Simulation summary

At the MACE-MPA-0 (machine-learned potential) level, the rubidium sodium zinc oxide RbNaZn$_3$O$_4$ in Cm shows a shear modulus (Hill average) of 31.63 GPa, a Young's modulus (Hill average) of 82.83 GPa, a Poisson's ratio (Hill average) of 0.309, a longitudinal speed of sound in a polycrystal of 4.945 km/s, a transverse speed of sound in a polycrystal of 2.598 km/s and an elastic Debye temperature of 354.6 K.
According to PET-MAD-S 1.6+D3(BJ) (machine-learned potential), CO2-III in Cmce (+2.25% biaxial strain in the (010) plane) (remark: without LO-TO splitting) has a highest zone-center phonon of 2303 cm-1. In experiments on CO2 (alpha-CO2 (cubic), Pa-3), the highest zone-centre phonon is 2344 cm⁻¹ (film, 65 K, infrared transmission spectroscopy).
At the PBEsol level, the sodium indium fluoride Na$_5$InF$_8$ in R-3m (input structure in space group R-3m) shows a computed band gap of 4.6 eV.
At the HSE06 level, the Pt-Ag-Cu-Al compound Pt$_2$AgCuAl$_6$ in P3m1 shows a computed band gap of 0.0 eV.
At the HSE06 level, NaBrF$_6$ in R-3m (remark: without LO-TO splitting) shows a highest zone-center phonon of 602 cm-1.
According to HSE06, the thallium zinc iodide TlZn$_2$I$_5$ in C2 has a volume of 45 Å³/atom.
At the PET-OMat-S+D3(BJ) (machine-learned potential) level, Cu$_2$Al$_2$SSe$_3$ in P1 shows a volume of 20 Å³/atom.
According to r2SCAN, PdInF6 in P-1 (+1.2% uniaxial strain along [100]) has an energy relative to the unstrained cell of -0.098 meV/atom and a uniaxial stress, positive in tension of 0.317 GPa.
At the r²SCAN-L level, HfRhIn5 in P4/mmm (at 2 GPa) shows a density of states within about 0.2 eV of the Fermi level of 0.402 states/eV per atom.
At the rev-vdW-DF2 level, C7H8O2Te in P-1 shows a computed band gap of 2.0 eV.
According to MACE-MPA-0 (machine-learned potential), Cd$_3$HgSeS$_3$ in P1 has a transverse speed of sound in a polycrystal of 1.591 km/s and an elastic Debye temperature of 177.0 K.
At the LDA level, the gold tin antimonide Au$_4$SnSb in P4mm shows a volume of 20 Å³/atom.
According to HSE06, In$_3$B$_2$As$_5$ in Imm2 has a density of 5.727 g/cm³, a mean distance to the nearest neighbour of 2.266 Å, a lattice constant a of 3.850 Å, a lattice constant b of 19.36 Å, a lattice constant c of 5.763 Å and a mean distance from the In site to its 4 nearest neighbours of 2.606 Å.
At the PBEsol level, the Ti-Nb-Mo-Ni compound Ti$_2$Nb$_2$MoNi in P4mm shows a formation energy of -0.1 eV/atom.
According to r2SCAN, Sc$_2$NO in R-3m has a volume of 11 Å³/atom.
At the PBEsol level, the lanthanum yttrium scandium oxide LaY$_4$ScO$_9$ in Cm shows a lattice constant a of 13.74 Å, a lattice constant b of 3.479 Å, a lattice constant c of 8.555 Å, a density of 5.609 g/cm³, a mean distance to the nearest neighbour of 2.206 Å and a β of the conventional cell of 98.34 °.
At the r2SCAN level, the scandium zinc silicide Sc$_3$Zn$_2$Si$_4$ in C2/m shows a formation energy of -0.5 eV/atom.
According to rev-vdW-DF2, tungsten titanium molybdenum telluride (WTiMo₂Te₈) in Imm2, #44 (-1.2% uniaxial strain along [010]) has a density of states within about 0.4 eV of the Fermi level of 0.436 states/eV per atom, an energy relative to the unstrained cell of 0.449 meV/atom and a uniaxial stress, positive in tension of -0.490 GPa.
At the rev-vdW-DF2 level, Bi$_4$Sc$_4$Se$_8$TeS$_3$ in Pm shows a mean distance from the Sc site to its first shell of neighbours of 2.718 Å.
At the HSE06 level, AgHgInTe3 in Cm shows a computed band gap of 0.4 eV.
According to PBEsol, MoPtAu in Cmmm has a volume of 16 Å³/atom.
According to r²SCAN+SOC, the Nb-Mo-Al compound NbMoAl$_6$ in P4/mmm (-4.5% [001] uniaxial strain) has a volume of 15 Å³/atom.
At the PET-MAD-S 1.6 (machine-learned potential) level, the tin silicide SnSi$_2$ in P6/mmm (remark: doubtful: it relaxed to a cell whose proportions differ from the given one's by over 8%) shows a volume of 20 Å³/atom.
According to LDA, the tungsten nickel gallium sulfide W$_4$NiGaS$_8$ in F-43m has a computed band gap of 0.0 eV.